DFT results

ordered W$_{0.5}$Mo$_{0.5}$N [P3m1, no. 156] was studied in PET-OMAD-S (machine-learned potential), where its Voigt–Reuss–Hill shear modulus equals 64.70 GPa, its Hill Young's modulus E$_H$ equals 179.9 GPa, its elastic modulus C$_{11}$ equals 306.1 GPa, its elastic modulus C$_{12}$ equals 197.8 GPa, its elastic modulus C$_{13}$ equals 255.9 GPa and its elastic modulus C$_{33}$ equals 619.2 GPa.

KLiBi$_2$Al$_2$Ta$_2$O$_{12}$ [I4mm, no. 107] was studied in HSE06@PBE, where its calculated energy gap equals 3.79 eV.

Within DFT (PBEsol), beta-Ga$_2$Se$_3$ [Cc, no. 9] is found to have an average volume per atom of 24.5 Å³/atom. Measurements on it find a volume of 24.56 Å³/atom (diffraction).

Ni$_3$Ga$_4$ [C2/m, no. 12] was studied in DFT (PBEsol), where its average volume per atom equals 14.1 Å³/atom. Measurements on Ni3Ga4 (Ia-3d) find a volume of 13.27 Å³/atom (diffraction).

Within PBEsol+D3, a 2D sheet of SnSSe [C2/m, no. 12] (1 layer) is found to have a harmonic average of the effective mass of holes over crystal directions of 0.492 m0.

Within PET-OMAD-S (machine-learned potential), ordered GeSe$_{0.5}$S$_{1.5}$ [Cm, no. 8] (remark: doubtful: it includes the strain energy of another functional's geometry) is found to have a formation energy per atom of -0.27 eV/atom.

Within HSE03, In2GaAlO6 [P-6m2] is found to have a calculated largest energy gap near the Fermi level of 3.530 eV and a calculated HOMO-LUMO energy gap ΔE$_{HL}$ of 3.530 eV.

ordered Ge$_{0.5}$Si$_{0.5}$O$_2$(110) surface [I4$_1$md, no. 109] (6.5 Å film) was studied in DFT-LDA (remark: doubtful: it includes the strain energy of another functional's geometry), where its specific surface energy equals 1.45 J/m².